Simulation summary

LDA gives Ga5AlN6 (P3m1, no. 156) (under biaxial strain of +2.4% in the (0001) plane) a theoretical band gap of 2.04 eV.

PBE gives 2H-SiC (P63mc) (+1.5% biaxial strain in the (0001) plane, other dimensions held) (remark: without LO-TO splitting) a highest zone-center phonon of 799 cm⁻¹. As measured, unstrained SiC (3C (zinc blende), F-43m) has a highest zone-centre phonon of 797.5 cm⁻¹ (292 K, FTIR reflectance).

PBEsol predicts that TiNbAl6 (C2/m, no. 12) (under biaxial strain of -1.2% in the (100) plane) has a lattice constant a of 9.415 Å, a lattice constant b of 3.772 Å, a lattice constant c of 7.552 Å, a density of 4.093 g/cm³, a mean distance to the nearest neighbour of 2.664 Å and a shortest distance from Al to its first shell of neighbours of 2.653 Å.

SevenNet-0 (machine-learned potential) gives PdNi3Si2 (P-3m1) a volume of 11.9 Å³ per atom.

PBE gives a free-standing 2D crystal of TiSTe (in-plane strain: +1%, biaxial) an energy relative to the unstrained cell of 1.328 meV/atom and a mean in-plane stress, positive in tension of 0.665 N/m.

rigid-ion Morse (force field) gives Ba2SnTiO6 (Amm2) (+3% uniaxial strain along [010]) (remark: doubtful) an energy relative to the unstrained cell of 8.431 meV/atom and a uniaxial stress, positive in tension of 6.571 GPa.

r2SCANh gives NaLiTe (P4/nmm) a theoretical band gap of 3.44 eV.

MACE-MPA-0 (machine-learned potential) predicts that NbZrCN (P4/mmm, no. 123) has a volume of 11.8 Å³ per atom.

WC gives Ga5PAs4 (I-4) (-1.5% biaxial strain in the (001) plane) a theoretical band gap of 0.65 eV. Measurements on unstrained GaP0.2As0.8 (alloy, F-43m) find a band gap of 1.65 eV (300 K, direct, electroreflectance).

RPBE+D3 gives MgZn5S6 (Cm, no. 8) (pressurized to 8 GPa) a theoretical band gap of 2.77 eV.

PBE0 predicts that Sr2GeMnO6 (P-3m1, no. 164) (in the Sr2PbMnO6 lattice) has a magnetic moment of 0.30 μB per atom.

LAK predicts that PbSrTi2O6 (P-6m2) has a volume of 13.9 Å³ per atom.

PBE gives SrBiNO2 (I4/mcm, no. 140) (pressurized to 5 GPa) a volume of 15.2 Å³ per atom.

PBE+D3(BJ) gives HgBe3S4 (P3m1, no. 156) (remark: doubtful: it includes the strain energy of another functional's geometry) a formation energy of -0.80 eV per atom.

LDA predicts that vanadium(II) bromide (P-3m1, no. 164) (remark: not the ground state) has an elastic constant C44 of 9.02 GPa, a largest spin moment on one atom of 3.122 μB and a Poisson's ratio (Hill average) of 0.274.

LAK predicts that gamma′-trinickel aluminide has a density of states within about 0.2 eV of the Fermi level of 0.441 states/eV per atom, a mean Fermi velocity of 3.462 10⁵ m/s, a spin polarisation near the Fermi level of -44.60 % and a largest spin moment on one atom of 0.422 μB. In the lab, Ni3Al (Pm-3m) shows an ordered moment of 0.075 μB (cubic Cu3Au type (L1_2), for Ni, magnetisation).

PBEsol gives BeGeP2 (I-42d, no. 122) (ε_[001] = -1.5%, uniaxial) a mean transverse strain of 0.421 %.

PBE predicts that platinum (Fm-3m, no. 225) has a volume of 15.6 Å³ per atom. Experiment gives Pt (Fm-3m) a volume of 15.09 Å³/atom (diffraction).

r2SCAN predicts that Al2Cu (C2/m, no. 12) (under biaxial strain of +0.5% in the (001) plane) has a lattice constant a of 13.88 Å, a lattice constant b of 2.785 Å, a lattice constant c of 4.620 Å, a density of 4.583 g/cm³, a mean distance to the nearest neighbour of 2.615 Å and a shortest distance from Al to its first shell of neighbours of 2.603 Å. Experimentally, unstrained Al2Cu (I4/mcm) has a density of 4.35 g/cm³.

AM05 predicts that ordered Hf0.5Zr0.5O2 (R-3m, no. 166) (pressurized to 6 GPa) has a volume of 10.5 Å³ per atom.

PBE gives wurtzite CdSe (P63mc) a theoretical smallest direct gap of 0.530 eV. Experimentally, it has a band gap of 1.74 eV (300 K).

PBEsol gives WTeMo2O12 (Cm, no. 8) (under biaxial strain of -1.5% in the (001) plane) a lattice constant a of 10.53 Å, a lattice constant b of 10.53 Å, a lattice constant c of 3.901 Å, a density of 5.337 g/cm³, a mean distance to the nearest neighbour of 1.808 Å and a shortest distance from W to its first shell of neighbours of 1.774 Å.

HSE03 predicts that a free-standing 2D crystal of ordered W0.5Mo0.5Se2 (in-plane strain: +2%, biaxial) has a theoretical smallest direct gap of 1.727 eV.

HSE06 predicts that PbCdTe2 (P3m1, no. 156) (pressurized to 1.5 GPa) has a theoretical smallest direct gap of 1.781 eV.